Task: estimate the DFT-r2SCAN result for Be substituting for B in In3BN4 [P-43m] (1 in 8).
Answer: ΔE_sub 0.07 eV

Task: estimate the DFT-PBEsol result for Ta3Nb3In2 [I4mm].
Answer: longitudinal sound speed in the polycrystalline material 4.660 km/s, shear sound speed (polycrystalline) 2.452 km/s and Debye temperature Θ_D from the average sound velocity 309.5 K

Task: estimate the optB86b-vdW result for the AgBGeO4(100) surface [I-4] (9.7 Å thin film) (remark: doubtful: it includes the strain energy of another functional's geometry).
Answer: surface energy per unit area 1.39 J m-2

Q: What does vdW-DF-cx give for Ir3Si [I4/mcm]?
A: The density of states N(E) averaged over approximately E_F ± 0.4 eV is 0.617 states/eV per atom.

Measurements on LaVO4 (P21/c) find an optical gap of 3.4 eV (roughly, from a Tauc plot that assumes an indirect gap, at room temperature, by diffuse reflectance, on a polycrystal).
Task: estimate the Hartree-Fock result for a chlorine-for-oxygen substitution in LaVO4 (lanthanum vanadate) [I41/a] (6.25% Cl doping).
Answer: computed widest band gap in the vicinity of the Fermi level 13.58 eV and computed HOMO-LUMO energy gap ΔE_HL 13.58 eV

Task: estimate the DFT-HSE06 result for a tantalum-for-niobium substitution in HfNb2C3 [P-3m1] (1 in every 8 substituted).
Answer: density of states N(E) averaged over approximately E_F ± 0.4 eV 0.240 states/eV per atom

Task: estimate the PET-OMAD-S (machine-learned potential) result for HfTiZnGa [I-4m2].
Answer: average volume per atom 16.3 Å^3/atom

Q: What does r²SCAN+D4 give for MgAg2SiTe3S [Cm]?
A: The m_e* is 0.17 m_e.

Task: estimate the DFT (LDA) result for a neutral Sb vacancy (site 2 of 5) in Ga6PSb5 [P3m1] (36-atom cell).
Answer: computed HOMO-LUMO energy gap ΔE_HL 0.000 eV

Q: What does DFT-r2SCAN give for an arsenic-for-sulfur substitution (site 1 of 6) in CdZn7S6Se2 [Cm] (1 in every 12 substituted) (remark: doubtful)?
A: The net spin magnetic moment per cell is 0.333 μB and the maximum spin magnetic moment on a single atom is 0.108 μB.

Task: estimate the DFT-PBEsol result for IrSn [P-3m1].
Answer: density of states N(E) averaged over approximately E_F ± 0.4 eV 0.441 states/eV per atom

Task: estimate the vdW-DF-cx result for a neutral aluminum vacancy defect (site 4 of 4) in Ca3LaAl8 [R3m] (48 atoms per supercell).
Answer: density of states N(E) averaged over approximately E_F ± 0.4 eV 0.533 states/eV per atom

Q: What does SevenNet-0 (machine-learned potential) give for a neutral oxygen vacancy defect (site 3 of 4) in SnZrGe2O7 [C2] (vs. pure elements, 33 atoms/cell)?
A: The ΔE_f is 3.43 eV.

Task: estimate the MS-B86bl result for Al2TeSe4 [I4/m] (remark: doubtful).
Answer: m_e* 0.68 m_e

Q: What does MACE-MPA-0 (machine-learned potential) give for the Hf2PdAu3(110) surface [P4mm] (7.4 Å thin film)?
A: The surface energy per unit area is 1.21 J m-2.

Q: What does rVV10 give for MgSc2Br6 [C2/m]?
A: The K_0 is 25 GPa.